{"formula": "CsCl-type CsBr", "xc": "BEEF-vdW", "ΔHf [eV/atom]": -1.86, "measured": "formation enthalpy -405.8 kJ/mol (298.15 K, evaluated thermochemical data)"}
{"formula": "orthorhombic Rb3Ti3O(PO4)3(P2O7)", "sg": "Pca2_1, No. 29", "xc": "r²SCAN+D3", "ΔHf [eV/atom]": -2.78}
{"formula": "rock-salt EuO", "xc": "r²SCANh", "ΔHf [eV/atom]": -2.98, "measured": "formation enthalpy -592 kJ/mol (298 K)"}
{"formula": "inverse spinel Fe3O4", "xc": "RPBE", "ΔHf [eV/atom]": -1.16, "measured": "formation enthalpy -1118.4 kJ/mol"}
{"formula": "LiFePO4", "sg": "Pnma", "xc": "vdW-DF2", "ΔHf [eV/atom]": -2.13, "measured": "formation enthalpy -1616 kJ/mol, or -2.393 eV/atom (triphylite, 298 K)"}
{"formula": "ferroelectric LiTaO3", "sg": "R3c, No. 161", "xc": "MS2", "ΔHf [eV/atom]": -2.75, "measured": "formation enthalpy -1416 kJ/mol (rhombohedral, powder, 298 K, oxide melt solution calorimetry with thermochemical cycle)"}
{"formula": "Y2C electride", "sg": "R-3m", "xc": "vdW-DF2", "ΔHf [eV/atom]": -0.34}
{"formula": "Heusler Rh2CuSn", "xc": "LDA", "ΔHf [eV/atom]": -0.34}